Computed values

| Crystal | Space group | Functional | Result | lab value |
|---|---|---|---|---|
| LaInS2 | R3m | r2SCAN+rVV10 shifted to the HSE06 gap | long-wavelength index of refraction 2.72; ion-clamped dielectric constant 7.41; refractive index at 589 nm 3.09; static electronic birefringence 0.114; double refraction for 589 nm light 0.240; photon energy at which the direct absorption coefficient reaches 1 μm⁻¹ 2.60 eV | - |
| TlInS2 | C2/c | r2SCAN+rVV10 shifted to the HSE06 gap | long-wavelength index of refraction 2.58; ion-clamped dielectric constant 6.65; refractive index at 589 nm 2.84; static electronic birefringence 0.134; double refraction for 589 nm light 0.252; photon energy at which the direct absorption coefficient reaches 1 μm⁻¹ 2.29 eV | refractive index 2.58 (at 1100 nm, in the basal plane, 300 K, reflection and transmission), electronic permittivity 6.55 (in the basal plane, 300 K, Wemple-DiDomenico fit to the visible and near-infrared index) |
| YAuOTe | Cmme | r2SCAN shifted to the HSE06 gap | long-wavelength index of refraction 3.11; ion-clamped dielectric constant 9.68; refractive index at 589 nm 3.56; static electronic birefringence 0.146; double refraction for 589 nm light 0.435; photon energy at which the direct absorption coefficient reaches 1 μm⁻¹ 1.69 eV | - |
| Ag(C6H6N4)(PF6) | P-1 | r2SCAN+rVV10 shifted to the HSE06 gap | long-wavelength index of refraction 1.67; ion-clamped dielectric constant 2.79; refractive index at 589 nm 1.70; static electronic birefringence 0.300; double refraction for 589 nm light 0.331; νd 30 | - |
| RbIrSbO6 | P312 | r2SCAN shifted to the HSE06 gap | long-wavelength index of refraction 2.17; ion-clamped dielectric constant 4.71; refractive index at 589 nm 2.57; static electronic birefringence 0.392; double refraction for 589 nm light 1.016; photon energy at which the direct absorption coefficient reaches 1 μm⁻¹ 1.82 eV | - |
| NaH3 | C2/m | r2SCAN+rVV10 shifted to the HSE06 gap | long-wavelength index of refraction 1.46; ion-clamped dielectric constant 2.14; refractive index at 589 nm 1.49; static electronic birefringence 0.093; double refraction for 589 nm light 0.104; νd 21 | - |
| V4O5(PO4)2 | P1 | r2SCAN+U shifted to the HSE06 gap | long-wavelength index of refraction 2.16; ion-clamped dielectric constant 4.67; refractive index at 589 nm 2.29; static electronic birefringence 0.123; double refraction for 589 nm light 0.162; photon energy at which the direct absorption coefficient reaches 1 μm⁻¹ 2.73 eV | - |
| C8H16FeN4Na2O4S2 | P21/c | r2SCAN+rVV10 shifted to the HSE06 gap | long-wavelength index of refraction 1.67; ion-clamped dielectric constant 2.80; refractive index at 589 nm 1.69; static electronic birefringence 0.067; double refraction for 589 nm light 0.070; νd 46 | - |
| PbIn2SnCl6 | R3 | r2SCAN shifted to the HSE06 gap + spin-orbit coupling | long-wavelength index of refraction 2.21; ion-clamped dielectric constant 4.88; refractive index at 589 nm 2.35; static electronic birefringence 0.110; double refraction for 589 nm light 0.180; νd 10 | - |
| Li2HfS3 | C2/m | r2SCAN shifted to the HSE06 gap | long-wavelength index of refraction 2.50; ion-clamped dielectric constant 6.24; refractive index at 589 nm 2.67; static electronic birefringence 0.123; double refraction for 589 nm light 0.174; photon energy at which the direct absorption coefficient reaches 1 μm⁻¹ 3.31 eV | - |
| Rb3YPu2Se6 | C2/m | r2SCAN+rVV10 shifted to the HSE06 gap | long-wavelength index of refraction 2.18; ion-clamped dielectric constant 4.74; refractive index at 589 nm 2.28; static electronic birefringence 0.162; double refraction for 589 nm light 0.227; photon energy at which the direct absorption coefficient reaches 1 μm⁻¹ 2.72 eV | - |
| Ba3CaRe2N6 | P-3m1 | r2SCAN shifted to the HSE06 gap | long-wavelength index of refraction 2.30; ion-clamped dielectric constant 5.31; refractive index at 589 nm 2.43; static electronic birefringence 0.101; double refraction for 589 nm light 0.080; photon energy at which the direct absorption coefficient reaches 1 μm⁻¹ 3.04 eV | - |
| Na2LaBiSe4 | P2/m | r2SCAN shifted to the HSE06 gap + spin-orbit coupling | long-wavelength index of refraction 2.82; ion-clamped dielectric constant 7.93; refractive index at 589 nm 3.50; static electronic birefringence 0.242; double refraction for 589 nm light 0.580; photon energy at which the direct absorption coefficient reaches 1 μm⁻¹ 2.07 eV | - |
| Ca2Zn2Sb3 | C2/m | r2SCAN+rVV10 shifted to the HSE06 gap | long-wavelength index of refraction 3.81; ion-clamped dielectric constant 14.5; refractive index at 589 nm 4.15; static electronic birefringence 0.421; double refraction for 589 nm light 0.748; photon energy at which the direct absorption coefficient reaches 1 μm⁻¹ 0.89 eV | - |
| Ra3USe7 | Imm2 | r2SCAN+rVV10 shifted to the HSE06 gap | long-wavelength index of refraction 2.41; ion-clamped dielectric constant 5.81; refractive index at 589 nm 2.73; static electronic birefringence 0.120; double refraction for 589 nm light 0.416; photon energy at which the direct absorption coefficient reaches 1 μm⁻¹ 1.97 eV | - |
| Li2NiSn3O8 | R-3m | r2SCAN+U shifted to the HSE06 gap | long-wavelength index of refraction 1.85; ion-clamped dielectric constant 3.43; refractive index at 589 nm 1.89; static electronic birefringence 0.020; double refraction for 589 nm light 0.018; νd 38 | - |
| Fe2VO3(PO4) | Cm | r2SCAN+U shifted to the HSE06 gap | long-wavelength index of refraction 2.09; ion-clamped dielectric constant 4.36; refractive index at 589 nm 2.32; static electronic birefringence 0.167; double refraction for 589 nm light 0.321; photon energy at which the direct absorption coefficient reaches 1 μm⁻¹ 2.02 eV | - |
| Na3Cd2SbO6 | C2/m | r2SCAN shifted to the HSE06 gap | long-wavelength index of refraction 1.85; ion-clamped dielectric constant 3.43; refractive index at 589 nm 1.89; static electronic birefringence 0.069; double refraction for 589 nm light 0.076; νd 28 | - |
| RbCuGa2Br8 | P-3 | r2SCAN+rVV10 shifted to the HSE06 gap | long-wavelength index of refraction 1.91; ion-clamped dielectric constant 3.63; refractive index at 589 nm 1.96; static electronic birefringence 0.018; double refraction for 589 nm light 0.022; νd 22 | - |
| NaAlSiO4 | P213 | r2SCAN shifted to the HSE06 gap | long-wavelength index of refraction 1.48; ion-clamped dielectric constant 2.18; refractive index at 589 nm 1.49; νd 73; photon energy at which the direct absorption coefficient reaches 1 μm⁻¹ 7.54 eV; computed onset–gap separation (E_onset − E_gap) 1.23 eV | NaAlSiO4 (nephelite, P63): refractive index 1.537 (at 589 nm, single value) |
| RbTlIBr | P4/mmm | r2SCAN shifted to the HSE06 gap + spin-orbit coupling | long-wavelength index of refraction 1.98; ion-clamped dielectric constant 3.94; refractive index at 589 nm 2.10; static electronic birefringence 0.169; double refraction for 589 nm light 0.245; νd 9.4 | - |
| La2SiBr2 | P-3m1 | r2SCAN+rVV10 shifted to the HSE06 gap | long-wavelength index of refraction 3.39; ion-clamped dielectric constant 11.5; refractive index at 589 nm 2.42; static electronic birefringence 0.907; double refraction for 589 nm light 0.983; photon energy at which the direct absorption coefficient reaches 1 μm⁻¹ 0.73 eV | - |
| Cs3Br2Cl | Immm | r2SCAN+rVV10 shifted to the HSE06 gap | long-wavelength index of refraction 1.61; ion-clamped dielectric constant 2.59; refractive index at 589 nm 1.63; static electronic birefringence 0.001; double refraction for 589 nm light 0.001; νd 40 | - |
| RbAu4TlP2 | I-4 | r2SCAN+rVV10 shifted to the HSE06 gap | long-wavelength index of refraction 3.41; ion-clamped dielectric constant 11.6; refractive index at 589 nm 3.77; static electronic birefringence 0.684; double refraction for 589 nm light 0.517; photon energy at which the direct absorption coefficient reaches 1 μm⁻¹ 1.61 eV | - |